Task: estimate the OFR2 result for UPS in P4/nmm.
Answer: mean density of states in a window of roughly ±0.4 eV centred on E$_F$ 1.218 states/eV per atom, spin polarization P close to the Fermi level 69.01 % and maximum site-projected spin moment 1.976 μ_B
Experimentally, UPS (P4/nmm) has an ordered moment of 1.6 μB (ZrSiS type, for U).

Q: What does DFT-PBEsol give for Cr2HfZrTa2C6 in Pmm2 (1 + 1 superlattice)?
A: The mean density of states in a window of roughly ±0.4 eV centred on E$_F$ is 0.454 states/eV per atom, the spin polarization P close to the Fermi level is 38.67 % and the maximum site-projected spin moment is 1.929 μ_B.

Q: What does DFT-r2SCAN give for AlAg in P-6m2 (1 + 1 superlattice)?
A: The mean density of states in a window of roughly ±0.4 eV centred on E$_F$ is 0.233 states/eV per atom, the G$_{VRH}$ is 38.87 GPa, the Hill-averaged Young's modulus is 103.7 GPa, the Voigt-Reuss-Hill Poisson ratio ν$_{VRH}$ is 0.334, the polycrystalline longitudinal sound velocity is 4.785 km s⁻¹ and the isotropic aggregate V$_S$ is 2.387 km s⁻¹.

Task: estimate the r2SCAN-L result for Heusler FeCo$_2$Si.
Answer: mean density of states in a window of roughly ±0.4 eV centred on E$_F$ 0.857 states/eV per atom, spin polarization P close to the Fermi level -61.87 % and maximum site-projected spin moment 2.858 μ_B
Experiment gives FeCo2Si (Fm-3m) an ordered moment of 2.6 μB (L2_1 full Heusler, for Fe, 300 K, XMCD at L2).

Q: What does HISS give for Y2SnGe in Amm2 (3 + 3 superlattice)?
A: The mean density of states in a window of roughly ±0.4 eV centred on E$_F$ is 0.413 states/eV per atom.

Q: What does DFT-r2SCAN give for Co2 Ga2 Mn2 Ti1 Zr1 in No. 115 (superlattice period 1 + 1)?
A: The mean density of states in a window of roughly ±0.4 eV centred on E$_F$ is 0.754 states/eV per atom, the spin polarization P close to the Fermi level is -33.32 % and the maximum site-projected spin moment is 3.453 μ_B.

Q: What does DFT-r2SCAN give for Ca2 Pt1 Rh1 Si2 in No. 115 (superlattice period 1 + 1)?
A: The mean density of states in a window of roughly ±0.4 eV centred on E$_F$ is 0.522 states/eV per atom.

Task: estimate the OFR2 result for Mn3 Rh1 Ti4 in No. 123.
Answer: mean density of states in a window of roughly ±0.4 eV centred on E$_F$ 0.877 states/eV per atom

Task: estimate the DFT-r2SCAN result for Nb1 W3 in No. 71.
Answer: mean density of states in a window of roughly ±0.4 eV centred on E$_F$ 0.392 states/eV per atom

Task: estimate the r2SCAN+SOC result for Mo3 Nb1 Ta2 in No. 166.
Answer: mean density of states in a window of roughly ±0.4 eV centred on E$_F$ 0.718 states/eV per atom

Q: What does WC give for Ni1 Pd2 Ta1 in No. 139?
A: The mean density of states in a window of roughly ±0.4 eV centred on E$_F$ is 0.467 states/eV per atom.

Q: What does AM05 give for Sn1 Ti3 in No. 221?
A: The mean density of states in a window of roughly ±0.4 eV centred on E$_F$ is 1.505 states/eV per atom.